DFT results

Formula & Space group & Case & Method & Remark & Result & observed \\
\hline
monoclinic Se₅Y₆Zn & C2/m & neutral vacant Se site (Va_{Se}) (site 2 of 3), 36-atom cell & r²SCAN & - & electronic density of states near the Fermi level (within about 0.4 eV) 0.378 states/eV per atom & - \\
Sc2AsTe & P63/mmc & (11-20) surface, 5.9 Å film & HSE12 & doubtful: it includes the strain energy of another functional's geometry & surface energy γ 1.1 J/m2 & - \\
monoclinic Al₂F₂K₂O₃ & C2/m & P on the O site (P_{O}) (4-fold site), 1 in 12 & r²SCAN & - & substitution energy 6.6 eV & - \\
PdNiIn2 & Fm-3m & neutral Pd-on-Ni antisite, 32-atom cell & HSE06 & - & electronic density of states near the Fermi level (within about 0.4 eV) 0.305 states/eV per atom & - \\
rhombohedral In₄SSeTe₂ & R3m & Sb on the Te site (Sb_{Te}) (site 1 of 2), 1 in 8 & LDA & doubtful: it includes the strain energy of another functional's geometry & substitution energy 1.2 eV & - \\
(100) tetragonal Hf₂RuSi₂ surface & P4/mbm & 18.8 Å film & LDA & doubtful: it includes the strain energy of another functional's geometry & surface energy γ 2.7 J/m2 & - \\
tetragonal Au₂SbY₅ & I4/mcm & neutral interstitial Y (Yᵢ), 32-atom cell & r²SCAN & - & electronic density of states near the Fermi level (within about 0.4 eV) 0.738 states/eV per atom & - \\
(11-20) rhombohedral MgPbSe₂ surface & R3m & 12.0 Å film & mBEEF & doubtful: it includes the strain energy of another functional's geometry & surface energy γ 0.2 J/m2 & - \\
orthorhombic Pb₂SSe & Pmmm & Cl on the Se site (Cl_{Se}) (site 2 of 2), 1 in 6 & HSE06 & - & theoretical largest eigenvalue gap in the neighborhood of the Fermi level 0.757 eV; theoretical energy separation between the highest filled and lowest empty states 0.000 eV & undoped PbS0.5Se0.5 (alloy, Fm-3m): band gap = 0.33 eV (300 K) \\
(110) tetragonal CuNb₂Ti surface & P4mm & 9.2 Å film & HSE06 & - & electronic density of states near the Fermi level (within about 0.2 eV) 0.703 states/eV per atom & - \\
Ag2MnCr2S6 & C2/m & - & PET-OMat-S (machine-learned potential) & - & bulk elastic modulus 43 GPa & - \\
tetragonal Cr₄GaS₈Zn & I-4m2 & neutral Zn-on-S antisite defect (Zn_{S}) (next to 3 Cr and 1 Zn), 28-atom cell, from the pure elements & r²SCAN & - & formation energy E_f 3.6 eV & - \\
(11-20) rhombohedral Co₂YZn surface & R3m & 4.0 Å film & r²SCAN & doubtful: it includes the strain energy of another functional's geometry & surface energy γ 1.7 J/m2 & - \\
orthorhombic Ag₃Al₁₀Cu₂Pt & Amm2 & - & r²SCAN & - & ρ 6.200 g/cc; mean nearest-neighbor separation 2.685 Å; unit-cell edge length a 5.593 Å; b lattice parameter 5.584 Å; length of lattice vector c 15.70 Å; mean Ag–neighbor distance (12 nearest neighbors) 2.818 Å & - \\
(100) tetragonal CoGe₂Hf₂ surface & P4/mbm & 9.3 Å film & r²SCAN+rVV10 & - & surface energy γ 2.0 J/m2 & - \\
Sr2CuSi2O7 & P-421m & N substituting for O (site 1 of 3), 3.57% N & r²SCAN & - & total spin moment m_s of the cell 5 μ_B; largest on-site spin moment 0.725 μ_B & - \\
(100) monoclinic B₂Ba₂CoO₆ surface & C2/m & 8.3 Å film & r²SCAN+rVV10 & not the ground state & net magnetization 0.3 μB per atom & - \\
tetragonal CaRu₄Sn₆ & I-42m & - & LDA & - & theoretical band gap 0.0 eV & - \\
cubic Ag₄NbO₁₂Ta₃ & Im-3m & - & MS1 & - & theoretical band gap 2.1 eV & - \\
MgSc4Ag5 & P4/mmm & (110) surface, 9.4 Å film & PBEsol & - & electronic density of states near the Fermi level (within about 0.2 eV) 0.921 states/eV per atom & - \\
monoclinic Ge₈SiSn₅ & Cm & Bi on the Sn site (Bi_{Sn}) (site 2 of 5), 1 in 15 & r²SCAN & doubtful & substitution energy 1.0 eV & - \\
SrCuGe & P213 & (001) surface, 12.9 Å film & r²SCAN & - & electronic density of states near the Fermi level (within about 0.2 eV) 0.529 states/eV per atom & - \\
Hf4SiC2 & P21/m & B substituting for C, 1 in 8 & PBEsol & - & substitution energy 1.0 eV & - \\
trigonal AlInN₃Sc & P3m1 & neutral Sc-on-Al antisite defect (Sc_{Al}) (site 2 of 2), 36-atom cell & PBEsol & - & mean outward displacement of first-shell atoms from the defect site 0.137 Å; max. displacement of host atoms 0.170 Å & - \\
trigonal S₂TeZn₃ & P3m1 & - & HSE06 & - & theoretical largest eigenvalue gap in the neighborhood of the Fermi level 1.229 eV; theoretical energy separation between the highest filled and lowest empty states 1.229 eV & - \\
Pd2TeSeO6 & Cm & - & rVV10 & - & bulk elastic modulus 34 GPa & - \\
2Ha-tantalum diselenide & - & Zr on the Ta site (Zr_{Ta}), 4.17% Zr & r²SCAN+D3(BJ) & - & unit-cell edge length a 3.459 Å; length of lattice vector c 12.97 Å; average distance from the impurity site to the 6 nearest atoms 2.672 Å; ΔV/V (per-atom volumes) 0.646 % & - \\
monoclinic HgMg₂Se₃ & Cc & - & HSE06 & - & volume per atom 27 Å3/atom & - \\
B₂La₃N₄ & - & slab model of the (100) surface, about 7 Å thick, with Y for the outermost La & MVS & - & electronic density of states near the Fermi level (within about 0.2 eV) 0.293 states/eV per atom & - \\
tetragonal Bi₂BrIO₂ & P4mm & 2D sheet, 1 layer & PBEsol+D3(BJ) & - & effective mass of electrons 0.21 m_e & - \\
(11-20) rhombohedral Mg₂Pb₂S₅Sn surface & R3m & 7.9 Å film & HISS & doubtful: the cells may differ in a second way, such as a distortion that only some of them made, so their differences needn't come from the stated change & conduction band minimum below the vacuum level 2.9 eV & - \\
CuZnAs & P-3m1 & - & PET-MAD-S 1.6 (machine-learned potential) & - & volume per atom 17 Å3/atom & - \\